Computed values

PdH [P63/mmc] by r2SCAN+rVV10 → formation enthalpy -0.06 eV/atom
orthorhombic zirconium oxide sulfide [Pnma] by r2SCAN+rVV10 → formation enthalpy -2.77 eV/atom
ScAgBe4 [Cmmm] by r2SCAN meta-GGA → formation enthalpy -0.12 eV/atom
rhombohedral dirhodium trisulfide [R3̄] by r2SCAN meta-GGA → formation enthalpy -0.55 eV/atom [experiment: Rh2S3 (Pbcn): formation enthalpy = -260 kJ/mol (298 K, thermochemical tables)]
monoclinic YSeS [P2₁/c] by r2SCAN+rVV10 → formation enthalpy -1.94 eV/atom
orthorhombic Zn₄Ge₃Mo₃O₁₆ [Pmn2₁] by r2SCANh → formation enthalpy -1.88 eV/atom
Sr2Pt [Fm-3m] by DFT (PBEsol) → formation enthalpy -0.61 eV/atom
SO2 [Aea2] by r2SCAN+rVV10 → formation enthalpy -1.07 eV/atom
rhombohedral elemental antimony by optB86b-vdW → formation enthalpy 0.00 eV/atom [experiment: Sb (amorphous, IV explosive): formation enthalpy = 2.54 kcal/mol, or 0.11 eV/atom (298 K)]
hexagonal Si₁₀N₁₃ [P6̄] by r2SCAN+rVV10 → formation enthalpy -1.23 eV/atom
tetragonal yttrium platinum borocarbide [I4/mmm] by r2SCAN meta-GGA → formation enthalpy -0.70 eV/atom
orthorhombic CsNiF₅ [Immm] by r2SCAN+rVV10 → formation enthalpy -2.15 eV/atom
rock salt cadmium(II) telluride by r2SCAN meta-GGA → formation enthalpy -0.40 eV/atom [experiment: CdTe (zincblende, F-43m): formation enthalpy = -22.1 kcal/mol]
monoclinic RbSc₃Te₅ [C2/m], no spin by r2SCAN+rVV10 → formation enthalpy -1.46 eV/atom
monoclinic NaWO₃(OH)·H₂O [P2₁] by r2SCAN+rVV10 → formation enthalpy -1.74 eV/atom
orthorhombic YSiB [Imma] by r2SCAN meta-GGA → formation enthalpy -0.59 eV/atom
orthorhombic Na₂PdPt₂Se₄ [Fmmm] by r2SCAN+rVV10 → formation enthalpy -0.58 eV/atom
tetragonal LiPt₂Zn [I4/mmm] by r2SCAN meta-GGA → formation enthalpy -0.63 eV/atom
CsScP2O7 [R3m] by r2SCAN meta-GGA → formation enthalpy -2.83 eV/atom
monoclinic Cr₃Al₂Si₄ [C2] by r2SCAN meta-GGA → formation enthalpy -0.21 eV/atom
cubic MgNiZnAl [F4̄3m] by r2SCAN meta-GGA → formation enthalpy -0.15 eV/atom
tetragonal CoCu [P4/mmm] by r2SCAN meta-GGA → formation enthalpy 0.15 eV/atom
rhombohedral Ra₃Ho₄O₉ [R3̄c], no spin by r2SCAN meta-GGA → formation enthalpy -3.47 eV/atom
NaCa3Cd4 [P4/mmm] by r2SCAN meta-GGA → formation enthalpy -0.28 eV/atom
MgTi2NH [P3m1] by r2SCAN meta-GGA → formation enthalpy -0.87 eV/atom
BaSi2 [P4332] by r2SCAN meta-GGA → formation enthalpy -0.43 eV/atom [experiment: BaSi2 (Pnma): formation enthalpy = -140 kJ/mol (powder, Knudsen effusion vapour pressures)]
orthorhombic lutetium(III) phosphate [Cmcm] by r2SCAN meta-GGA → formation enthalpy -3.16 eV/atom [experiment: LuPO4 (I41/amd): formation enthalpy = -1956 kJ/mol (powder, 298.15 K, oxide-melt solution calorimetry)]
ZnSe8 [C2] by r2SCAN+rVV10 → formation enthalpy -0.08 eV/atom
tetragonal CsMgBi [P4/nmm] by r2SCAN+rVV10 → formation enthalpy -0.64 eV/atom
tetragonal ZrCo₂B₂ [I4/mmm] by DFT (PBE) → formation enthalpy -0.67 eV/atom
triclinic K₂Na₂Se₃S₃ [P1] by r2SCAN+rVV10 → formation enthalpy -0.86 eV/atom
Cs2Ag3BH4 [R3m] by r2SCAN+rVV10 → formation enthalpy -0.24 eV/atom